{"compound": "HfZr3Sn4S16", "space_group": "P2/m", "method": "rSCAN", "calculated band gap [eV]": 0.68}
{"compound": "W", "space_group": "Im-3m", "system": "(111) surface, 16.4 Å film", "experiment": "bulk W (Im-3m): band gap 0 eV (a metal, no gap)", "method": "r2SCAN+rVV10", "calculated band gap [eV]": 0.00}
{"compound": "cubic ordered KBr0.25Cl0.75", "space_group": "Pm-3m", "method": "DFT (PBEsol)", "calculated band gap [eV]": 4.85}
{"compound": "monoclinic Sb4Se2STe3", "space_group": "C2/m", "method": "r2SCAN meta-GGA", "calculated band gap [eV]": 0.00}
{"compound": "HfZrS4", "space_group": "C2/m", "system": "sheet, 3 layers", "method": "HSE06@PBE", "calculated band gap [eV]": 1.93}
{"compound": "Ga2AlP2As", "space_group": "P3m1", "system": "(11-20) surface, 7.9 Å film", "method": "HSE06@PBE", "calculated band gap [eV]": 1.91}
{"compound": "triclinic Fe2BaP2O8(100) surface", "space_group": "P-1", "system": "12.1 Å slab", "experiment": "bulk Fe2BaP2O8 (R-3): optical gap 1.5 eV (optical spectroscopy)", "method": "DFT (PBE)", "remark": "doubtful: the gap is so narrow that the bands may be crossed or inverted", "calculated band gap [eV]": 0.06}
{"compound": "orthorhombic Sr2Au2AsBi", "space_group": "Amm2", "method": "DFT (PBEsol)", "calculated band gap [eV]": 0.00}
{"compound": "tetragonal Ag2Na2SeTe", "space_group": "P4mm", "method": "DFT-LDA", "remark": "doubtful: the gap is so narrow that the bands may be crossed or inverted", "calculated band gap [eV]": 0.03}
{"compound": "monoclinic HfSSe", "space_group": "C2/m", "system": "two-dimensional crystal, thickness 1 layer", "method": "DFT-LDA", "calculated band gap [eV]": 0.45}
{"compound": "wurtzite InP(10-10) surface", "space_group": "P6_3mc", "system": "7.3 Å slab", "experiment": "InP (P63mc): band gap 1.42 eV (nanostructure, 300 K, photoluminescence)", "method": "DFT (PBE)", "calculated band gap [eV]": 1.17}
{"compound": "ZrTiO4", "space_group": "Pmma", "system": "(100) surface, 5.8 Å film", "experiment": "bulk ZrTiO4 (alloy, Pbcn): band gap 3.65 eV (diffuse reflectance at room temperature)", "method": "DFT (PBEsol)", "calculated band gap [eV]": 2.21}
{"compound": "AlIn3P4", "space_group": "P-43m", "experiment": "AlIn3P4 (alloy, P63mc): band gap 2.05 eV (nanostructure, 300 K, cathodoluminescence)", "method": "HSE06@PBE", "calculated band gap [eV]": 1.74}
{"compound": "orthorhombic Ga3NAs2(100) surface", "space_group": "Imm2", "system": "7.5 Å slab", "method": "DFT (PBEsol)", "calculated band gap [eV]": 1.29}
{"compound": "trigonal InCuS2(11-20) surface", "space_group": "P3m1", "system": "5.9 Å slab", "experiment": "bulk InCuS2 (chalcopyrite, I-42d): band gap 1.5 eV (298 K)", "method": "PBE+D3(BJ)", "calculated band gap [eV]": 0.45}
{"compound": "α-quartz GeO2", "space_group": "P3221", "system": "(0001) surface, 5.7 Å film", "experiment": "bulk GeO2 (hexagonal, quartz type, P3121): band gap 6.6 eV", "method": "PBE0@PBE", "calculated band gap [eV]": 4.38}